Formula, Space group, Case, Functional, Remark, Result, expt.
HP-bismuth oxide, -, -, DFT (r2SCAN), -, electronic permittivity by r2SCAN 6.38, -
CaCN2, R-3m, -, hybrid DFT (HSE06), -, calculated least direct gap 5.64 eV, -
monoclinic aluminum orthoborate, "C2/c, No. 15", -, AFQMC on the volume (with the RPA's size correction), -, volume by AFQMC 7.50 Å³ per atom; correction by AFQMC to the volume 0.1 %; bulk modulus by AFQMC 256 GPa, "AlBO3 (R-3c): volume = 7.91 Å³/atom (diffraction), bulk modulus = 207.2 GPa (synchrotron powder XRD in a diamond anvil cell at room temperature)"
triclinic Ag5TiS4, "P-1, No. 2", -, r2SCAN+rVV10, -, formation energy -0.47 eV/atom, -
rhombohedral K3SbTe3Se, "R3m, No. 160", -, r2SCAN+rVV10, -, volume 36.3 Å³/atom, -
rhombohedral Ca3ZnCoO6, "R-3c, No. 167", -, r2SCAN+U, -, density 4.53 g/cm³; energy above competing phases 3 meV/atom, -
FeRhO2(SO4), P-1, -, r2SCAN+U+rVV10, -, density 4.94 g/cm³; energy above competing phases 28 meV/atom; states at Fermi level 0.08 per eV per atom, -
monoclinic ZnGa2HfS6, "C2/m, No. 12", -, r2SCAN+rVV10, -, formation energy -1.14 eV/atom, -
triclinic Cu2Ge2Te3, "P1, No. 1", -, r2SCAN+rVV10, -, volume 25.9 Å³/atom, -
tetragonal CuScO, "P4/nmm, No. 129", -, DFT (r2SCAN), -, volume 14.2 Å³/atom, -
monoclinic La2CuAlO6, "P2_1/c, No. 14", -, r2SCAN+U, -, volume 11.2 Å³/atom, -
rhombohedral TlInO4H2, "R-3m, No. 166", -, hybrid DFT (HSE06), -, calculated least direct gap 2.43 eV; calculated band gap with spin-orbit coupling 2.37 eV, -
Co6Ir, C2/c, -, DFT (r2SCAN), -, largest atomic moment 1.97 μB; magnetisation 1.70 T; size of the spin polarisation at Fermi level 66 %; lead of parallel spins over the best other order 113 meV per magnetic atom, -
tetragonal MnGa3As4, "I-42m, No. 121", -, DFT (r2SCAN), -, volume 23.0 Å³/atom, -
cubic MnMo2O4, "Fd-3m, No. 227", -, r2SCAN+U, not an altermagnet, spin polarisation of a current along its best direction 0.00 %; largest altermagnetic splitting 0.00 eV; mean altermagnetic splitting 0.000 eV, -
tetragonal tin(IV) fluoride, "I4/mmm, No. 139", -, DFT (r2SCAN), -, formation energy -2.62 eV/atom, formation enthalpy = -1171 kJ/mol
MnAl3, Cmcm, -, "a learned potential, on a structure that the potential relaxed and DFT didn't", -, "volume by a learned potential, on a structure that it relaxed and DFT didn't 14.65 Å³ per atom; formation energy by a learned potential, on a structure that it relaxed and DFT didn't -0.113 eV per atom; energy above rivals by a learned potential, on a structure that it relaxed and DFT didn't 117 meV per atom", MnAl3 (phase not stated): formation enthalpy = -15.3 kcal/mol (298 K)
CoPd5Ge3, Amm2, (122) surface, DFT (r2SCAN), -, surface energy 1.33 J/m2, -
orthorhombic Mn4AlGe, "Amm2, No. 38", -, DFT (r2SCAN), -, bulk modulus 93 GPa, -
AlV(BO3)2, R-3, -, r2SCAN+U, -, shear modulus 123 GPa; Young's modulus 310 GPa, -
ZrTiO3, C2, -, r2SCAN+U, -, formation energy -3.24 eV/atom, -
orthorhombic Cs2RbI2, "Cmcm, No. 63", -, rev-vdW-DF2, -, calculated band gap 0.00 eV, -
CuBeO2, P42/mmc, -, r2SCANh, -, calculated band gap 2.56 eV, -
monoclinic TaSbAs, "C2/m, No. 12", -, DFT (r2SCAN), -, density 10.12 g/cm³; energy above competing phases 138 meV/atom; cohesive energy 4.74 eV/atom; states at Fermi level 0.05 per eV per atom, -
tetragonal KNaRu2O6 (211) surface, "P4/mmm, No. 123", -, DFT (r2SCAN), -, surface energy 0.93 J/m2, -
orthorhombic MgCoO3, "Fddd, No. 70", -, r2SCAN+U, -, shear modulus 87 GPa; Young's modulus 217 GPa, -
TiVO3, R-3, -, r2SCAN+U, -, largest atomic moment 2.06 μB; magnetisation 0.00 T; lead of parallel spins over the best other order -210.8 meV per magnetic atom, -
CoV2N3, R-3m, -, DFT (PBEsol), -, bulk modulus 352 GPa, -
monoclinic CaYNiFeO6, "Pc, No. 7", -, r2SCAN+U, -, mean electron effective mass 0.86 m_e, -
monoclinic Ti5W, "C2/m, No. 12", -, DFT (LDA), -, calculated band gap 0.00 eV, -
orthorhombic PtAu2O5, "Pmma, No. 51", -, DFT (r2SCAN), -, formation energy -0.24 eV/atom, -
monoclinic YCoSi2, "P2_1/m, No. 11", -, DFT (r2SCAN), -, volume 16.1 Å³/atom, -